Computed values

rhombohedral BiBa2Cl (R-3m, rhombohedral) by evGW0@r²SCAN => calculated minimum direct band gap 1.900 eV
orthorhombic lead zirconate (PbZrO3) (Amm2, orthorhombic), under +4.5% shear between [100] and [010] by hybrid DFT (HSE06) => calculated minimum direct band gap 3.937 eV, harmonic average of the effective mass of holes over crystal directions 0.565 m_0, elastic strain energy 6.892 meV atom⁻¹, shear component of the stress tensor 3.363 GPa
CaZnV2O7 (C2) by hybrid DFT (HSE06) => calculated minimum direct band gap 4.608 eV, GH 27.58 GPa, Young's modulus E in the Hill approximation 75.19 GPa, Poisson's ratio (Voigt–Reuss–Hill average) 0.363, speed of sound (longitudinal, polycrystalline) 5.944 km/s, polycrystalline transverse sound velocity 2.757 km/s
α-tin monosulfide (Pnma, orthorhombic), (001)-plane biaxial strain: +1.6% by TASK => calculated minimum direct band gap 2.205 eV; vs experiment: unstrained SnS (alpha-SnS, orthorhombic Pnma): smallest direct gap 1.3 eV (single crystal, 300 K, spectroscopic ellipsometry)
Pb2SnI6 (R-3m) by hybrid DFT (HSE06) => calculated minimum direct band gap 2.644 eV
orthorhombic silver metasilicate (Ag2SiO3) (P212121, orthorhombic), (001)-plane biaxial strain: +1.5% by B3LYP => calculated minimum direct band gap 2.471 eV
Lu2S3 (Pnma) by r²SCAN+D3(BJ) => calculated minimum direct band gap 0.954 eV
monoclinic AlGa7As2Sb6 (Pm, monoclinic) by PBE0-1/3 => calculated minimum direct band gap 1.441 eV
triclinic C4H4GaI3N2 (P-1, triclinic), (010) in-plane biaxial strain of -3.6%, no out-of-plane cell relaxation by vdW-DF-C09 => calculated minimum direct band gap 2.002 eV
K2NaSbO4 (I-4) by B1WC => calculated minimum direct band gap 4.388 eV
monoclinic C12Cl8N4O2 (C2/m, monoclinic) by r²SCANh => calculated minimum direct band gap 1.821 eV
Mg3Al2SiO8 (Cm) by DD-PBE0 => calculated minimum direct band gap 6.767 eV
Na2SrBe2F8 (R-3m) by hybrid DFT (HSE06) => calculated minimum direct band gap 9.355 eV
rhombohedral COTe (R3m, rhombohedral) by GW (G0W0 from HSE06) => calculated minimum direct band gap 6.357 eV
rhombohedral lutetium(III) telluride (Lu2Te3) (R-3m, rhombohedral) by PBE0 => calculated minimum direct band gap 2.915 eV, median photon energy of the optical transitions 5.440 eV
tetragonal Ag2SrS2 (I41/amd, tetragonal), [100] axis strained uniaxially by -0.75% by DFT (PBEsol) => calculated minimum direct band gap 1.887 eV
yavapaiite-type SrGeP2O8 (C2/m, monoclinic) by DD-r²SCANH => calculated minimum direct band gap 8.804 eV
PdTl2F6 (P-3m1) by hybrid DFT (HSE06) => calculated minimum direct band gap 2.939 eV
rhombohedral Hg3Cd2S5 (R3m, rhombohedral), [1-100] axis strained uniaxially by +2.4% by LAK => calculated minimum direct band gap 0.509 eV
trigonal Nb4Pb2Ba3O15 (P3m1, trigonal) by TASK => calculated minimum direct band gap 3.776 eV
Rb2O8IBr (I-4m2), at 5 GPa by HSEsol => calculated minimum direct band gap 4.609 eV
cubic lead zinc tungstate (Pb2ZnWO6) (Fm-3m, cubic) by PBE0@PBE => calculated minimum direct band gap 5.197 eV
orthorhombic Mg2Cu4SiGeS8 (Amm2, orthorhombic) by hybrid DFT (HSE06) => calculated minimum direct band gap 2.339 eV
AlIn3Ga4P6Sb2 (Pm) by M08-HX => calculated minimum direct band gap 2.692 eV